Calculated properties

At the DFT (PBE) level, L12 Fe3Ga (Pm-3m) (nonmagnetic calculation) shows a V/N of 11.4 Å³/atom. Measurements on Fe3Ga (Pm-3m) find a volume of 12.67 Å³/atom (diffraction).
According to DFT (PBEsol), ordered Si0.5Ge0.5 (Imm2) (+0.8% [100] uniaxial strain) has a longest Ge bond length in the first coordination shell of 2.443 Å and a mean strain normal to the load axis of -0.164 %.
At the DFT (PBE) level, iron cobalt silicide (FeCoSi4) (Imma) shows an incompressibility of 177 GPa.
At the hybrid DFT (HSE06) level, ordered Hf0.5Ti0.5S2 (P3m1) shows a theoretical electronic band gap of 1.12 eV.